## rutile (TiO2), +1.2% uniaxial strain along [001]
revPBE results
theoretical band gap: 1.83 eV
experimental value: unstrained TiO2 (rutile, P42/mnm): band gap 3.0 eV (direct)

## TaMo2CrN4 in P3m1, at 9 GPa
r2SCAN results
remark: doubtful
theoretical band gap: 0.00 eV

## LaAgOSe in P3m1
HSE06 results
theoretical band gap: 0.92 eV

## Sr2TiTaO6 in P4/mmm, +3% uniaxial strain along [100], other dimensions held
PBE results
theoretical band gap: 0.00 eV

## CuPt-ordered InP0.5As0.5, +3% biaxial strain in the (0001) plane, other dimensions held
HSE03 results
remark: doubtful: the gap is so narrow that the bands may be crossed or inverted
theoretical band gap: 0.13 eV

## PbMgSe2 in P3m1
TASK results
theoretical band gap: 1.61 eV

## ordered Hf0.75Zr0.25O2 in Amm2, -0.8% uniaxial strain along [100]
PBEsol results
theoretical band gap: 4.29 eV

## zinc blende GaP
GW (G0W0@PBE) results
theoretical band gap: 2.08 eV
experimental value: band gap 2.26 eV (cubic, 300 K)

## SnSi2S6 in C2
PBE results
theoretical band gap: 1.45 eV

## Na2ZnPbO4 in C2221
HSE06@PBE results
theoretical band gap: 2.33 eV

## ZnGeO3 in Ibam, on the lattice of ZnSiO3
PBE results
theoretical band gap: 2.40 eV

## HfZrN in Cmmm, -1.2% biaxial strain in the (100) plane
PBE results
theoretical band gap: 0.00 eV

## RuNiSi2 in P21, +2% uniaxial strain along [010]
HSE06 results
remark: doubtful: the gap is so narrow that the bands may be crossed or inverted
theoretical band gap: 0.12 eV

## chalcopyrite CuGaS2, started as I-42d
PBE results
theoretical band gap: 0.68 eV
experimental value: band gap 2.43 eV (chalcopyrite)

## ZrSi5C5Sn in Cm
PBEsol results
theoretical band gap: 0.00 eV

## Al2B4N3P3 in Amm2
LAK results
theoretical band gap: 1.13 eV

## ordered W0.5Mo0.5S2, nanosheet, +3% uniaxial strain in its plane, at right angles to a shortest lattice vector
GLLB-SC results
theoretical band gap: 2.27 eV

## Pb2SrZr3O9 in P4/mmm
PBEsol results
theoretical band gap: 2.58 eV

## HfSTe in F-43m
r2SCAN results
remark: doubtful: so small a gap may close between the k-points
theoretical band gap: 0.02 eV

## CaMgSi in Pnma, -0.75% biaxial strain in the (001) plane
HSE06 results
remark: doubtful: the step to a band edge, which was taken from another method's bands, may not hold here
theoretical band gap: 0.24 eV
experimental value: unstrained CaMgSi (Pnma): band gap 0.26 eV (photoemission)

## 1T-HfS2 in P-3m1, -1% uniaxial strain along [1-100]
LDA results
theoretical band gap: 0.66 eV
experimental value: unstrained HfS2 (P-3m1): band gap 1.96 eV (indirect)

## Pt3Ge in Pm-3m, on the lattice of Pt3Sn
WC results
theoretical band gap: 0.00 eV

## InGaAlP3 in P3m1, +3.6% shear strain between [1-100] and [0001]
HSE06@PBE results
theoretical band gap: 1.71 eV

## GaAlNSb in R3m
optB86b-vdW results
theoretical band gap: 0.00 eV